Simulation summary

When the (11-20) surface of In4NP3 (R3m) (4.1 Å film) is calculated with r2SCAN, the EA is 3.78 eV.
When the (100) face of InO3Sc (C2/m) (film 17.2 angstroms in thickness) is calculated with LDA, the EA is 4.54 eV.
We ran PBE on the (11-20) face of HfSb2Zn (R3m) (film 4.5 angstroms in thickness) and found that its EA is 4.38 eV.
When the (10-10) face of hexagonal gallium phosphide (film 6.7 angstroms in thickness) is calculated with WC, the EA is 3.86 eV. In experiments on GaP (F-43m), the electron affinity is 3.8 eV.
When the (010) surface of BiSb3Se2Te4 (Cm) (8.4 Å film) is calculated with PBEsol, the EA is 4.14 eV.
We ran HSE06@PBE on a sheet of MoSeS (P-3m1) (4 layers) and found that its EA is 4.33 eV.
We ran HSE03 on a freestanding sheet of Se2SnZn (R3m) (1L) (remark: doubtful) and found that its EA is 4.94 eV.
When the (10-10) face of alpha-gallium fluoride (film 7.2 angstroms in thickness) is calculated with PBEsol, the EA is 5.99 eV.